Computed values

Q: What does PBEsol give for orthorhombic Nb1 O10 Ta3 in Amm2 (+1% uniaxial strain parallel to [100]) (remark: doubtful)?
A: The orientationally averaged effective hole mass (harmonic average) is 9.251 m₀.

Q: What does PET-MAD-S 1.6 (machine-learned potential) give for trigonal Cd3 Se1 Te2 in P-3m1 (under 4.5 GPa pressure)?
A: The average volume per atom is 24.6 Å3/atom.

Q: What does PET-OMAD-S (machine-learned potential) give for rhombohedral C2 Hf1 Mo1 V1 in R3m?
A: The Voigt–Reuss–Hill shear modulus is 103.4 GPa, the isotropic Young's modulus in the Voigt–Reuss–Hill (VRH) scheme is 268.6 GPa, the elastic modulus C11 is 408.4 GPa, the elastic modulus C12 is 111.2 GPa, the elastic modulus C13 is 142.6 GPa and the elastic modulus C33 is 389.9 GPa.

Task: estimate the LDA result for trigonal Al2 Ga1 In3 N6 in P3m1 (remark: doubtful: it includes the strain energy of another functional's geometry).
Answer: ΔEf -0.67 eV per atom

Q: What does revPBE give for rhombohedral perovskite lanthanum gallate (R3c before relaxation)?
A: The relative total energy (R-3c phase taken as zero) is 0.00 meV atom⁻¹.

Task: estimate the PBEsol result for cuprite (cuprous oxide) (under biaxial strain of -1.2% in the (001) plane) (remark: without LO-TO splitting).
Answer: highest phonon wavenumber at q = 0 (without LO–TO splitting) 672 cm-1
When unstrained Cu2O (cuprite, Pn-3m) is measured, the highest zone-centre phonon is 605 cm⁻¹ (single crystal, infrared reflectance with Kramers-Kronig transformation).

Task: estimate the PET-OMAD-S+D3(BJ) (machine-learned potential) result for rhombohedral Sb2 Se2 Te1 in R-3m.
Answer: lowest zone-center optical phonon frequency (negative if imaginary) 60.94 cm-1

Q: What does PBE give for hexagonal C4 Lu1 Ru6 Y1 in P6/mmm (under biaxial strain of +0.75% in the (0001) plane)?
A: The N(E) within ~0.4 eV of EF is 0.466 states/eV per atom.